Calculated properties

hcp Ta in P63/mmc by EAM (force field) (remark: doubtful: it relaxed to a cell whose proportions differ from the given one's by over 8%; without LO-TO splitting) => highest optical phonon frequency at Γ 127 1/cm
FeLaSi in P4/nmm by vdW-DF-cx (remark: without LO-TO splitting) => highest optical phonon frequency at Γ 391 1/cm
Au₈CuAg₃ in C222 by MACE-MPA-0 (machine-learned potential) (remark: without LO-TO splitting) => highest optical phonon frequency at Γ 197 1/cm
Si₄C₃Ge in P4̄3m by PBE+D3(BJ) (remark: without LO-TO splitting) => highest optical phonon frequency at Γ 658 1/cm
HgPbSSe in R3m by PET-OMAD-S (machine-learned potential) (remark: without LO-TO splitting) => highest optical phonon frequency at Γ 192 1/cm
zinc blende indium monoarsenide, -1% equibiaxial strain in (001) by PBEsol (remark: doubtful: the smearing may have much effect on the result; without LO-TO splitting) => highest optical phonon frequency at Γ 211 1/cm [measured: unstrained InAs (F-43m): highest zone-centre phonon 215 cm⁻¹ (polycrystal, far-infrared reflectivity)]
Al₂InSb₃ in P3m1, +0.5% strain applied along the [0001] axis by SevenNet-l3i5 (machine-learned potential) (remark: without LO-TO splitting) => highest optical phonon frequency at Γ 267 1/cm
Ga₂InP₃ in I4̄m2 by r2SCAN (remark: without LO-TO splitting) => highest optical phonon frequency at Γ 364 1/cm
NbNaS₂ in P6₃/mmc by PET-OMAD-S (machine-learned potential) (remark: without LO-TO splitting) => highest optical phonon frequency at Γ 398 1/cm
SnZrPb₂O₆ in P4mm by MACE-MPA-0 (machine-learned potential) (remark: without LO-TO splitting) => highest optical phonon frequency at Γ 683 1/cm
1T-hafnium(IV) selenide in P3̄m1, -1% equibiaxial strain in (0001) by PBE+D3(BJ) (remark: without LO-TO splitting) => highest optical phonon frequency at Γ 225 1/cm
SbTaC₂ in R3m by PBE+D3(BJ) (remark: without LO-TO splitting) => highest optical phonon frequency at Γ 719 1/cm
epsilon-FeSi in P213 by PBE (remark: without LO-TO splitting) => highest optical phonon frequency at Γ 464 1/cm [measured: highest zone-centre phonon 454 cm⁻¹ (cubic B20, single crystal, 4 K, far-infrared reflectivity)]
ordered AlP₀.₅As₀.₅ in R3m by PBE (remark: without LO-TO splitting) => highest optical phonon frequency at Γ 408 1/cm
strontium titanium oxide (SrTiO₃) in Imma, -0.8% equibiaxial strain in (001) by PBE (remark: without LO-TO splitting) => highest optical phonon frequency at Γ 800 1/cm [measured: unstrained SrTiO3 (cubic perovskite, Pm-3m): highest zone-centre phonon 546.1 cm⁻¹ (single crystal, 300 K, FTIR reflectivity)]
ordered GeS₀.₅Se₀.₅ in R3̄m by MACE-MPA-0 (machine-learned potential) (remark: without LO-TO splitting) => highest optical phonon frequency at Γ 195 1/cm
lime (calcia) by LDA (remark: without LO-TO splitting) => highest optical phonon frequency at Γ 292 1/cm [measured: highest zone-centre phonon 295 cm⁻¹ (infrared dielectric response)]
TiS2 in P-3m1 by PBE+D3(BJ) (remark: without LO-TO splitting) => highest optical phonon frequency at Γ 381 1/cm
CuAu-ordered GaInP2 in P-4m2, +1.6% biaxial strain in the (001) plane by PBEsol (remark: without LO-TO splitting) => highest optical phonon frequency at Γ 327 1/cm [measured: unstrained GaInP2 (alloy, F-43m): highest zone-centre phonon 372 cm⁻¹ (infrared transmission)]
NbTaMgO₆ in P4̄2₁m by SevenNet-l3i5+D3(BJ) (machine-learned potential) (remark: without LO-TO splitting) => highest optical phonon frequency at Γ 854 1/cm
PtSn₂S₄Se₂, freestanding sheet by PBE (remark: without LO-TO splitting) => highest optical phonon frequency at Γ 314 1/cm
zinc blende mercury(II) telluride, +0.8% strain applied along the [001] axis by MACE-MPA-0+D3(BJ) (machine-learned potential) (remark: without LO-TO splitting) => highest optical phonon frequency at Γ 106 1/cm [measured: HgTe (zinc blende, F-43m): highest zone-centre phonon 116 cm⁻¹ (film, 1.5 K, resonant Raman scattering)]
ordered W₀.₅Mo₀.₅Se₂ in P6̄m2 by rVV10 (remark: without LO-TO splitting) => highest optical phonon frequency at Γ 330 1/cm
3R-molybdenum(IV) sulfide in R3m, 0.5 GPa by PET-OMat-S+D3(BJ) (machine-learned potential) (remark: without LO-TO splitting) => highest optical phonon frequency at Γ 453 1/cm [measured: MoS2 (P63/mmc) at ambient pressure: highest zone-centre phonon 470 cm⁻¹ (300 K, infrared reflectivity)]
MoW₃Se₆Te₂ in Pmm2 by PET-OMat-S+D3(BJ) (machine-learned potential) (remark: without LO-TO splitting) => highest optical phonon frequency at Γ 315 1/cm
NiPdPtCo₃ in Pmm2 by EAM (force field) (remark: without LO-TO splitting) => highest optical phonon frequency at Γ 276 1/cm
Ta₃SiC₄ in P4̄3m by PET-OMAD-S (machine-learned potential) (remark: without LO-TO splitting) => highest optical phonon frequency at Γ 731 1/cm
Sr2TiSnO6 in I4/m, -0.8% uniaxial strain along [100] by MACE-MPA-0 (machine-learned potential) (remark: without LO-TO splitting) => highest optical phonon frequency at Γ 747 1/cm
alpha-GeTe in R3m, at 4.5 GPa by SevenNet-l3i5 (machine-learned potential) (remark: without LO-TO splitting) => highest optical phonon frequency at Γ 47 1/cm [measured: GeTe (rhombohedral, R3m) at ambient pressure: highest zone-centre phonon 140 cm⁻¹ (A1 mode, Raman)]
osbornite (titanium(III) nitride) by LDA (remark: without LO-TO splitting) => highest optical phonon frequency at Γ 554 1/cm
NiReSb in F4̄3m by RPBE (remark: without LO-TO splitting) => highest optical phonon frequency at Γ 197 1/cm
Mg₂HgCdSe₄ in Pmm2 by RPBE (remark: without LO-TO splitting) => highest optical phonon frequency at Γ 260 1/cm